DFT results

formula	symmetry	case	experimental value	functional	remark	result
Co1 Mn3 Mo1 N5	P6_3mc, No. 186	compare: mixture	-	RPBE	-	volume in RPBE 9.39 Å³ per atom; formation energy in RPBE -0.058 eV per atom; largest moment on an atom in RPBE 3.13 μB
Co3 Er1 Si2	Imma, No. 74	compare: mixture	-	RPBE	4f levels left out	volume in RPBE 13.75 Å³ per atom; formation energy in RPBE -0.679 eV per atom
anatase-type ZrO2	-	compare: structure	ZrO2 (P21/c): volume 11.70 Å³/atom (diffraction); ZrO2 (phase not stated): formation enthalpy -266 kcal/mol, or -3.84 eV/atom	RPBE	-	volume in RPBE 14.85 Å³ per atom; formation energy in RPBE -3.259 eV per atom
AlB2-type TaB2	P6/mmm, No. 191	compare: mixture	volume 8.93 Å³/atom (diffraction), formation enthalpy -52 kcal/mol (hexagonal)	RPBE	-	volume in RPBE 9.35 Å³ per atom; formation energy in RPBE -0.634 eV per atom
Cu1 La4 Sb4	P-43m, No. 215	compare: mixture	-	RPBE	-	volume in RPBE 32.73 Å³ per atom; formation energy in RPBE -1.113 eV per atom
orthorhombic CuGeO3	Pmma, No. 51	compare: mixture	volume 11.98 Å³/atom (diffraction)	RPBE	-	volume in RPBE 18.20 Å³ per atom; formation energy in RPBE -1.074 eV per atom; largest moment on an atom in RPBE 0.56 μB
N4 Ti1 V1 Zr2	R-3m, No. 166	compare: mixture	-	RPBE	-	volume in RPBE 10.96 Å³ per atom; formation energy in RPBE -1.310 eV per atom; largest moment on an atom in RPBE 1.28 μB
Al4 O7 Pb1	C2/c, No. 15	compare: mixture	-	RPBE	-	volume in RPBE 14.05 Å³ per atom; formation energy in RPBE -2.536 eV per atom
As1 Co2 Sc1	Fm-3m, No. 225	compare: mixture	-	RPBE	-	volume in RPBE 13.75 Å³ per atom; formation energy in RPBE -0.337 eV per atom; largest moment on an atom in RPBE 1.11 μB
Ba4 Cs2 Cu1 Ge4 Si25 Zn4	I-4, No. 82	compare: mixture	-	RPBE	-	volume in RPBE 22.60 Å³ per atom; formation energy in RPBE -0.144 eV per atom
Cu15 Ga1 Pb1 S32 Sn7 Zn8	P1, No. 1	compare: mixture	-	RPBE	-	volume in RPBE 21.53 Å³ per atom; formation energy in RPBE -0.413 eV per atom
Fe2 Ge2 La1	I4/mmm, No. 139	compare: mixture	-	RPBE	-	volume in RPBE 18.74 Å³ per atom; formation energy in RPBE -0.413 eV per atom; largest moment on an atom in RPBE 2.52 μB